DFT results

Q: What does r2SCAN+U give for orthorhombic CaCuMn2Tc4O12 (space group Immm)?
A: The shear modulus is 90 GPa and the Young's modulus is 237 GPa.

Q: What does r2SCAN give for tetragonal Ti4NiSi (space group P4/mcc)?
A: The formation energy is -0.47 eV per atom.

Q: What does r2SCAN give for trigonal Si3BN5 (space group P-3)?
A: The magnetic moment is 0.00 μB per atom.

Q: What does r2SCAN give for trigonal Ir2Si3 (space group P-3m1)?
A: The volume is 14.5 Å³ per atom.

Q: What does r2SCAN+rVV10 give for anti-Ruddlesden–Popper Ca4As2O?
A: The volume is 22.4 Å³ per atom.

Q: What does r2SCAN+rVV10 give for monoclinic AgRuO(PO4) (space group C2/c)?
A: The magnetic moment is 0.00 μB per atom.

Task: estimate the r2SCAN result for a (111) slab of tetragonal dicobalt boride (Co2B) (space group I4/mcm).
Answer: surface energy 2.87 J/m²

Q: What does r2SCAN give for SrMn2As2 (space group Pnma)?
A: The largest atomic moment is 3.99 μB, the magnetisation is 0.00 T and the lead of parallel spins over the best other order is -341 meV per magnetic atom.
Experiment gives SrMn2As2 (trigonal CaAl2Si2-type, P-3m1) an ordered moment of 3.6 μB (for Mn, neutron diffraction).

Q: What does r2SCAN give for Fe2PdAl3 (space group Pmmm)?
A: The density is 6.34 g/cm³, the energy above competing phases is 49 meV/atom and the states at Fermi level is 0.31 per eV per atom.

Q: What does r2SCAN+U+rVV10 give for trigonal PbMnZrO5 (space group P3)?
A: The computed least direct gap is 1.16 eV.

Q: What does r2SCAN+rVV10 give for LaMg2AsS5 (space group P-1)?
A: The density is 3.75 g/cm³, the energy above competing phases is 50 meV/atom and the cohesive energy is 4.40 eV/atom.

Task: estimate the r2SCAN result for tetragonal Sr3PtN2S2 (space group P-4m2).
Answer: magnetic moment 0.00 μB per atom

Q: What does r2SCANh give for CeTaN3 (space group Pnma)?
A: The computed least direct gap is 1.11 eV, the computed band gap with spin-orbit coupling is 1.08 eV, the density is 9.62 g/cm³ and the energy above competing phases is 24 meV/atom.

Task: estimate the r2SCAN+rVV10 result for triclinic V2MoO8 (space group P-1).
Answer: volume 12.8 Å³ per atom
In the lab, V2MoO8 (Cmm2) shows a volume of 13.18 Å³/atom (diffraction).

Task: estimate the r2SCAN+U result for tetragonal ZrMoO4 (space group I4_1/amd).
Answer: net moment per magnetic atom with spins free to turn 2.00 μB

Task: estimate the PBEsol result for the monoclinic Pt2MoO7 (001) surface (space group P2_1/c) (remark: may be polar).
Answer: surface energy 1.71 J/m²